When MgMn2Se3 in Cmcm is calculated with DFT-PBE, the conduction-band effective mass is 0.76 m_e.
When Pb6ZnTe7 in R-3m is calculated with DFT-r2SCAN, the conduction-band effective mass is 0.14 m_e.
We ran DFT-PBE on W3MoO12 in Pmm2 (-3% isotropic strain within the (001) plane) (remark: doubtful) and found that its conduction-band effective mass is 0.25 m_e.
When 10H-ZnS in P63mc (+0.8% biaxial strain in the (0001) plane) is calculated with DFT (LDA), the conduction-band effective mass is 0.16 m_e. As measured, unstrained ZnS (phase not stated) has an electron mass of 0.28 m_e (at Γ).
We ran GLLB-SC on a two-dimensional crystal of ScBCO (in the InBCO lattice) and found that its conduction-band effective mass is 0.68 m_e.
We ran TASK on NaLiS2 in P3m1 (+1% isotropic strain within the (0001) plane) and found that its conduction-band effective mass is 0.71 m_e.
We ran DFT-PBE on Zr2HfO6 in P-3m1 and found that its conduction-band effective mass is 0.91 m_e.
We ran DFT-PBEsol on cuprite dicopper oxide and found that its conduction-band effective mass is 0.97 m_e. Experimentally, Cu2O (Pn-3m) has an electron mass of 0.98 m_e (cuprite, cyclotron resonance).
We ran DFT-PBEsol on MgGaAlO4 in Imma (-1.5% isotropic strain within the (001) plane) and found that its conduction-band effective mass is 0.33 m_e.
We ran PBE+D3 on Al2PAs in P3m1 (-4.5% isotropic strain within the (11-20) plane) and found that its conduction-band effective mass is 0.34 m_e.
When ScZnGaO4 in R3m (in the ScZnInO4 lattice) is calculated with DFT-PBEsol, the conduction-band effective mass is 0.23 m_e.
We ran DFT-PBEsol on AgLiZnS2 in I-4m2 and found that its conduction-band effective mass is 0.11 m_e.